rhombohedral KNaGe2O3 (space group R32) was studied in r2SCAN meta-GGA, where its compression modulus equals 38 GPa.
monoclinic NbW2Se2S3Cl (space group Pm) was studied in r2SCAN+rVV10, where its compression modulus equals 54 GPa.
Within r2SCAN+rVV10, cubic Ti3SnO (space group Pm-3m) is found to have a compression modulus of 143 GPa.
hexagonal RbK2Rh9In3Sn8 (space group P-6m2) was studied in r2SCAN+rVV10, where its compression modulus equals 37 GPa.
Within r2SCAN meta-GGA, trigonal Nb9O (space group P-3m1) is found to have a compression modulus of 189 GPa.
Within r2SCAN meta-GGA, orthorhombic Na2SbAsO6 (space group Imma) is found to have a compression modulus of 143 GPa.
triclinic CuV2O5 (space group P-1) was studied in r2SCAN meta-GGA, where its compression modulus equals 152 GPa.
cubic Zn2Ge3O8 (space group P4_332) was studied in r2SCAN meta-GGA, where its compression modulus equals 163 GPa.
hexagonal KF (space group P6_3/mmc) was studied in r2SCAN+rVV10, where its compression modulus equals 37 GPa. When KF (rock salt, Fm-3m) is measured, the bulk modulus is 31.13 GPa (298 K, adiabatic, from single-crystal constants, ultrasonic pulse).
orthorhombic CsNaSbClF6 (space group Cmc2_1) was studied in r2SCAN meta-GGA, where its compression modulus equals 27 GPa.
Within r2SCAN meta-GGA, Ti2TaRe5N12 (space group Amm2) is found to have a compression modulus of 239 GPa.
Sn8W8O33 (space group P1) was studied in r2SCAN+U, where its compression modulus equals 79 GPa.
Within GGA-PBEsol, CaLa2Cu2Zn4 (space group Cmmm) is found to have a compression modulus of 59 GPa.
Within r2SCAN meta-GGA, LuV6S8 (space group P-3m1) is found to have a compression modulus of 92 GPa.
Within r2SCAN+U, monoclinic WMoO6 (space group P2_1) is found to have a compression modulus of 44 GPa.
monoclinic BiInO4 (space group P2/c) was studied in r2SCAN+rVV10, where its compression modulus equals 149 GPa.
Within r2SCAN+rVV10, orthorhombic Nb3AlSi2Sb3 (space group Pmmn) is found to have a compression modulus of 140 GPa.
orthorhombic Sc2Hf3ZrC3N3 (space group Pmma) was studied in r2SCAN meta-GGA, where its compression modulus equals 238 GPa.
C15 TiFe2 was studied in r2SCAN meta-GGA, where its compression modulus equals 145 GPa. When TiFe2 (P63/mmc) is measured, the bulk modulus is 193 GPa (powder, energy-dispersive XRD in diamond anvil cell).
tetragonal HfCo2Si2 (space group P4/nmm) was studied in r2SCAN meta-GGA, where its compression modulus equals 208 GPa.
Within r2SCAN meta-GGA, 3R-AgRhO2 is found to have a compression modulus of 164 GPa.
Within r2SCAN+rVV10, Li2In5As3Te4 (space group Cmc21) is found to have a compression modulus of 38 GPa.
Within r2SCAN meta-GGA, rhombohedral GeSi7C8 (space group R3m) is found to have a compression modulus of 217 GPa.
Y23CuAl8O48 (space group Pm) was studied in r2SCAN meta-GGA, where its compression modulus equals 144 GPa.